Computed values

ErCu₂ScTe₄ (P2/m); r2SCAN+rVV10 (remark: 4f levels left out); calculated Eg 0.29 eV
Cd₂SnSiP₄ (I-4); HSE06; calculated Eg 2.03 eV
chalcostibite copper antimony disulfide (Pnma); r2SCAN; calculated Eg 0.97 eV; vs expt.: band gap = 1.5 eV (direct, p-type)
Zn₆Ti₃₆PN₂₃ (Cm), no spin; r2SCAN; calculated Eg 0.00 eV
clinoenstatite-type magnesium metagermanate; HSE06; calculated Eg 4.53 eV; vs expt.: MgGeO3 (Pbca): optical gap = 5.68 eV (polycrystal, 295 K, diffuse reflectance)
CdGa₂Se₂S₂ (C2); HSE06+D3; calculated Eg 2.85 eV; vs expt.: CdGa2Se2S2 (phase not stated): band gap = 2.67 eV (300 K, direct, absorption)
In₇Sb₂₄BS₄₈ (Cm); HSE06+D3; calculated Eg 1.90 eV
AgZn2InTe4 (I-42m); HSE06; calculated Eg 1.47 eV
BaCa7Sn16O40 (Fmm2); HSE06; calculated Eg 2.90 eV
NaInS2 (R-3m); an optimally tuned hybrid with spin-orbit coupling; calculated Eg 3.25 eV; vs expt.: band gap = 2.3 eV
Sr₄Sb₂Te (I-42d); HSE06; calculated Eg 2.00 eV
Sr(NO₃)₂ (strontium nitrate) (Pa-3); r2SCAN; calculated Eg 4.40 eV
TbCu2Ga2 (P4/nmm); r2SCAN (remark: 4f levels left out); calculated Eg 0.00 eV
NaGaTe₂ (I4/mcm); HSE06; calculated Eg 0.86 eV
Cd₄BeTe₅ (I-4); HSE06; calculated Eg 1.98 eV
FeCr₄Sn₃(PO₄)₈ (Cm); r2SCAN+U; calculated Eg 0.00 eV
ScNbO₄ (scandium niobate) (C2/c); DD-r2SCANH with spin-orbit coupling; calculated Eg 5.50 eV; vs expt.: ScNbO4 (monoclinic wolframite-type, P2/c): band gap = 4.8 eV (powder, UV-vis diffuse reflectance)
Al2Mo3O12 (Pbcn); HSE06; calculated Eg 5.43 eV
Ca₂CuZn₂P₃ (P6₃/mmc); HSE06; calculated Eg 0.87 eV
MgSnN₂ (magnesium tin nitride) (Pna2₁); HSE06; calculated Eg 2.27 eV; vs expt.: MgSnN2 (alloy, Fm-3m): band gap = 2.3 eV
FeIr₄ (I4/m); r2SCAN+rVV10; calculated Eg 0.00 eV
NbCuGe (P4/nmm); r2SCAN; calculated Eg 0.00 eV
NaNbO3 (Pna21); G0W0 with spin-orbit coupling; calculated Eg 4.13 eV; vs expt.: NaNbO3 (perovskite, Pbcm): band gap = 3.3 eV
Bi2I4O13 (P212121); DD-r2SCANH with spin-orbit coupling; calculated Eg 4.70 eV
AgCu₂PS₄ (Pmn2₁); HSE06+D3; calculated Eg 2.64 eV
quaternary Heusler TiFeCoAl; HSE06; calculated Eg 1.45 eV
Pb₂VO₂(SeO₃)₂Cl (P2₁); evGW0; calculated Eg 3.73 eV; vs expt.: Pb2VO2(SeO3)2Cl (monoclinic): band gap = 2.41 eV
2H-CuScO2 (P63/mmc); DD-RSH-CAM with spin-orbit coupling; calculated Eg 4.67 eV; vs expt.: CuScO2 (phase not stated): band gap = 3.5 eV
Sr₆BiFe(BO₃)₆ (R-3); HSE06; calculated Eg 3.28 eV
Y2MnFeO6 (P21/c); r2SCAN+U; calculated Eg 0.96 eV
GeAs₄Te₇ (P-3m1); HSE06; calculated Eg 0.51 eV
Sr₅Ca₃Si₄ (Pm); HSE06; calculated Eg 0.84 eV